DFT results

Q: What does GGA-PBE give for KP$_2$ [Fd$\bar{3}$m]?
A: The volume is 20.5 Å³/atom.

Task: estimate the PET-OMat-S (machine-learned potential) result for LiZnPO$_4$ (lithium zinc phosphate) [I$\bar{4}$] (uniaxial strain ε = -2% along [001]).
Answer: volume 12.3 Å³/atom
Experimentally, unstrained LiZnPO4 (Cc) has a volume of 11.97 Å³/atom (diffraction).

Q: What does r²SCAN give for barium monoferrite (Fe$_2$BaS$_4$)?
A: The volume is 22.9 Å³/atom.

Task: estimate the PET-OMAD-S (machine-learned potential) result for TiGeSi [C2/c] (uniaxial strain ε = +1% along [100]).
Answer: volume 14.7 Å³/atom

Task: estimate the rev-vdW-DF2 result for Mo$_2$S$_3$Te [P$\bar{6}$m2] (P3m1 ordering, 12% unlike pairs).
Answer: volume 19.5 Å³/atom

Q: What does r²SCAN give for Zn$_2$CdSeTe$_2$ [Cm]?
A: The volume is 28.5 Å³/atom.

Task: estimate the GGA-PBEsol result for Pt$_7$Li [Fm$\bar{3}$m].
Answer: volume 14.5 Å³/atom
As measured, it has a volume of 14.41 Å³/atom (diffraction).

Q: What does GGA-PBEsol give for LuTaO4 [I-4m2]?
A: The volume is 14.0 Å³/atom.
Experiment gives LuTaO4 (P2/c) a volume of 11.92 Å³/atom (diffraction).